| Formula | Symmetry | observed | Theory | Result |
|---|---|---|---|---|
| YAB (YAl₃(BO₃)₄) | - | C11 404.7 GPa (295 K, ultrasonic pulse-echo), C12 211.4 GPa (295 K, ultrasonic pulse-echo), C13 97.5 GPa (295 K, ultrasonic pulse-echo) | PBE | shear modulus (isotropic average) 83.6 GPa; orientation-averaged Young's modulus 218 GPa; Poisson coefficient ν in the isotropic approximation 0.304; C11 381 GPa; C12 190 GPa; C13 87.3 GPa |
| CeB₆ | Pm-3m, cubic | C11 473 GPa (single crystal, 200 K, ultrasonic), C12 16 GPa (single crystal, 200 K, ultrasonic) | vdW-DF3-opt2 | shear modulus (isotropic average) 124 GPa; orientation-averaged Young's modulus 302 GPa; Poisson coefficient ν in the isotropic approximation 0.214; C11 492 GPa; C12 17.8 GPa; C13 17.8 GPa |
| galena (PbS) | Fm-3m | shear modulus 33 GPa (cubic, 293 K, polycrystal average from single-crystal data), Young's modulus 71.5 GPa (galena), Poisson's ratio 0.28 (300 K, ultrasonic pulse-echo), C11 127 GPa (galena, single crystal, 298 K), C12 29.8 GPa (galena, single crystal, 298 K) | optB88-vdW | shear modulus (isotropic average) 31.0 GPa; orientation-averaged Young's modulus 78.4 GPa; Poisson coefficient ν in the isotropic approximation 0.266; C11 136 GPa; C12 15.9 GPa; C13 15.9 GPa |
| γ-CuI | F-43m | C11 45.1 GPa (sphalerite), C12 30.7 GPa (sphalerite) | HSEsol | shear modulus (isotropic average) 15.6 GPa; orientation-averaged Young's modulus 41.8 GPa; Poisson coefficient ν in the isotropic approximation 0.341; C11 56.2 GPa; C12 37.6 GPa; C13 37.6 GPa |
| chalcopyrite ZnSnAs₂ | - | Young's modulus 98 GPa | BEEF-vdW | shear modulus (isotropic average) 29.5 GPa; orientation-averaged Young's modulus 73.9 GPa; Poisson coefficient ν in the isotropic approximation 0.251; C11 75.3 GPa; C12 36.4 GPa; C13 36.2 GPa |
| BiCuOSe | P4/nmm, tetragonal | Young's modulus 76.5 GPa (298 K), Poisson's ratio 0.25 (298 K) | PBE | shear modulus (isotropic average) 29.4 GPa; orientation-averaged Young's modulus 78.1 GPa; Poisson coefficient ν in the isotropic approximation 0.327; C11 136 GPa; C12 57.5 GPa; C13 53.4 GPa |
| pyrochlore-type La₂Zr₂O₇ | - | shear modulus 94.2 GPa (pyrochlore, ceramic, 298 K, fully dense value, ultrasonic pulse-echo), Young's modulus 236.2 GPa (polycrystal, 95.5% dense, pulse-echo), Poisson's ratio 0.268 (pyrochlore, 298 K, ultrasonic pulse-echo) | PBEsol | shear modulus (isotropic average) 87.7 GPa; orientation-averaged Young's modulus 224 GPa; Poisson coefficient ν in the isotropic approximation 0.279; C11 279 GPa; C12 114 GPa; C13 114 GPa |
| rock-salt SrO | - | shear modulus 59 GPa (cubic, 293 K, polycrystal average from single-crystal data), Young's modulus 146.9 GPa (240 K, Hill average of single-crystal elastic constants), Poisson's ratio 0.235 (isotropic average of measured elastic constants), C11 168.2 GPa (single crystal, 240 K), C12 45 GPa (NaCl type, single crystal, 298 K, adiabatic) | r²SCANh | shear modulus (isotropic average) 60.9 GPa; orientation-averaged Young's modulus 151 GPa; Poisson coefficient ν in the isotropic approximation 0.238; C11 187 GPa; C12 50.2 GPa; C13 50.2 GPa |
| scheelite-type CaMoO4 | I41/a | shear modulus 40 GPa, Young's modulus 103 GPa, Poisson's ratio 0.286 (tetragonal, single crystal, 298 K, Hill average of single-crystal constants, adiabatic, ultrasonic pulse), C11 144.7 GPa (single crystal), C12 64.8 GPa (single crystal, 293 K), C13 44.6 GPa (single crystal) | revPBE+D3 | shear modulus (isotropic average) 37.5 GPa; orientation-averaged Young's modulus 96.6 GPa; Poisson coefficient ν in the isotropic approximation 0.287; C11 137 GPa; C12 56.6 GPa; C13 45.6 GPa |
| Nb2AlC MAX phase | P63/mmc | shear modulus 117 GPa (polycrystal, ultrasonic speeds of sound), Young's modulus 286 GPa (polycrystal, ultrasonic speeds of sound), Poisson's ratio 0.21 | AM05 | shear modulus (isotropic average) 124 GPa; orientation-averaged Young's modulus 305 GPa; Poisson coefficient ν in the isotropic approximation 0.229; C11 337 GPa; C12 99.3 GPa; C13 125 GPa |
| chalcopyrite ZnGeAs2 | I-42d | - | revTPSS | shear modulus (isotropic average) 38.9 GPa; orientation-averaged Young's modulus 97.3 GPa; Poisson coefficient ν in the isotropic approximation 0.250; C11 100 GPa; C12 46.5 GPa; C13 47.6 GPa |
| corundum-type Ti₂O₃ | - | shear modulus 93.92 GPa (α-Al2O3 type, 300 K, Hill average of single-crystal constants, ultrasonic pulse), Poisson's ratio 0.303 (α-Al2O3 type, 300 K, Hill average of single-crystal constants, ultrasonic pulse) | revPBE+D3 | shear modulus (isotropic average) 88.0 GPa; orientation-averaged Young's modulus 233 GPa; Poisson coefficient ν in the isotropic approximation 0.326; C11 342 GPa; C12 167 GPa; C13 170 GPa |
| CeCu2Si2 | I4/mmm | - | PBE | shear modulus (isotropic average) 74.4 GPa; orientation-averaged Young's modulus 183 GPa; Poisson coefficient ν in the isotropic approximation 0.232; C11 208 GPa; C12 49.8 GPa; C13 80.7 GPa |
| alpha-Al2O3 | R-3c | shear modulus 160 GPa (ceramic, density 3.9 g/cm3), Young's modulus 386 GPa (α (corundum), ceramic, 99.9% pure), Poisson's ratio 0.25 (dense ceramic), C11 497.6 GPa (sapphire, single crystal), C12 164 GPa (trigonal, single crystal, 298 K, adiabatic), C13 110.9 GPa (sapphire, single crystal, 298 K, resonance) | PBEsol | shear modulus (isotropic average) 153 GPa; orientation-averaged Young's modulus 379 GPa; Poisson coefficient ν in the isotropic approximation 0.239; C11 466 GPa; C12 156 GPa; C13 117 GPa |
| chalcopyrite ZnGeP₂ | - | - | vdW-DF2 | shear modulus (isotropic average) 42.9 GPa; orientation-averaged Young's modulus 104 GPa; Poisson coefficient ν in the isotropic approximation 0.210; C11 101 GPa; C12 39.2 GPa; C13 39.4 GPa |
| Mn₂SiO₄ | Pnma, orthorhombic | shear modulus 54.6 GPa (olivine, single crystal, 298 K, Hill average of single-crystal constants, resonance), Poisson's ratio 0.314 (olivine, single crystal, 298 K, Hill average of single-crystal constants, resonance) | vdW-DF-cx | shear modulus (isotropic average) 43.9 GPa; orientation-averaged Young's modulus 118 GPa; Poisson coefficient ν in the isotropic approximation 0.340; C11 149 GPa; C12 89.9 GPa; C13 83.8 GPa |
| crocoite (PbCrO₄) | - | - | r²SCAN+rVV10 | shear modulus (isotropic average) 23.8 GPa; orientation-averaged Young's modulus 62.9 GPa; Poisson coefficient ν in the isotropic approximation 0.318; C11 127 GPa; C12 28.3 GPa; C13 36.8 GPa |
| rock-salt SrSe | - | - | LAK | shear modulus (isotropic average) 30.6 GPa; orientation-averaged Young's modulus 75.3 GPa; Poisson coefficient ν in the isotropic approximation 0.231; C11 106 GPa; C12 17.0 GPa; C13 17.0 GPa |
| Gd₃Ga₅O₁₂ garnet | - | shear modulus 88 GPa (garnet, single crystal, average from measured elastic constants, Brillouin scattering), Young's modulus 226.2 GPa (garnet, 298 K, Hill average of single-crystal stiffnesses), Poisson's ratio 0.28 (garnet, single crystal, average from measured elastic constants, Brillouin scattering), C11 287 GPa (garnet), C12 114.9 GPa (ultrasonic velocities) | r²SCAN+D3 | shear modulus (isotropic average) 87.5 GPa; orientation-averaged Young's modulus 226 GPa; Poisson coefficient ν in the isotropic approximation 0.288; C11 290 GPa; C12 121 GPa; C13 121 GPa |
| BaZnF₄ | Cmc2₁, orthorhombic | - | r²SCAN+D4 | shear modulus (isotropic average) 27.8 GPa; orientation-averaged Young's modulus 72.7 GPa; Poisson coefficient ν in the isotropic approximation 0.305; C11 142 GPa; C12 44.9 GPa; C13 67.9 GPa |
| Bi₁₂TiO₂₀ | I23, cubic | C11 125 GPa (295 K), C12 28 GPa (295 K) | BLYP | shear modulus (isotropic average) 16.4 GPa; orientation-averaged Young's modulus 42.8 GPa; Poisson coefficient ν in the isotropic approximation 0.307; C11 79.3 GPa; C12 15.8 GPa; C13 15.8 GPa |
| Nb₄AlC₃ MAX phase | - | shear modulus 127 GPa, Young's modulus 306 GPa (413 MAX phase), Poisson's ratio 0.2 (413 MAX phase) | r²SCANh | shear modulus (isotropic average) 159 GPa; orientation-averaged Young's modulus 388 GPa; Poisson coefficient ν in the isotropic approximation 0.223; C11 456 GPa; C12 132 GPa; C13 141 GPa |
| benitoite (BaTiSi₃O₉) | - | - | revTPSS | shear modulus (isotropic average) 57.9 GPa; orientation-averaged Young's modulus 148 GPa; Poisson coefficient ν in the isotropic approximation 0.280; C11 182 GPa; C12 63.5 GPa; C13 78.7 GPa |
| Cs₂KMnF₆ | Fm-3m, cubic | - | PBE+U | shear modulus (isotropic average) 15.1 GPa; orientation-averaged Young's modulus 39.0 GPa; Poisson coefficient ν in the isotropic approximation 0.288 |